HSEsol run on manganese telluride (No. 194), -2% axial strain in the [11-20] direction (remark: not the ground state) finished: calculated bandgap = 0.00 eV; vs experiment: MnTe (P63/mmc): band gap = 1.3 eV (roughly, an indirect gap, at liquid-helium temperature, on a bulk sample)
r2SCAN run on ordered In0.5Ga0.5AlO3 (No. 8), under biaxial strain of +0.75% in the (010) plane finished: calculated bandgap = 3.32 eV
PW91 run on niobium carbide (No. 194) finished: calculated bandgap = 0.00 eV; vs experiment: NbC (phase not stated): band gap = 0 eV (a metal, no gap)
PBEsol+U+D3(BJ) run on Cu5O4Tl3 (No. 5) finished: calculated bandgap = 0.96 eV
LDA run on Al2TeSe (P63mc) finished: calculated bandgap = 0.78 eV
HSE06 run on CdPb2Sn3Te6 (No. 123), -0.5% axial strain in the [110] direction finished: calculated bandgap = 0.00 eV
GW (G0W0 from LDA) run on GaN3Sc2 (No. 164) finished: calculated bandgap = 1.95 eV
HSE06@PBE run on A-lanthanum oxide, -2% axial strain in the [0001] direction finished: calculated bandgap = 5.68 eV; vs experiment: unstrained La2O3 (P-3m1): band gap = 6.0 eV (indirect, approximate)
r2SCAN run on As2Ga2Zn (No. 65), in the MgGa2As2 lattice finished: calculated bandgap = 0.00 eV
PBEsol run on GeN4Si2 (No. 6), ε_biax = +1.5% in the (100) plane, all other strains zero finished: calculated bandgap = 3.09 eV
r²SCANh run on ordered Hg0.5Mg0.5S0.75Se0.25 (No. 156) finished: calculated bandgap = 1.06 eV
PBE run on Co3Cu3Pt2 (No. 99), under biaxial strain of -3% in the (001) plane finished: calculated bandgap = 0.00 eV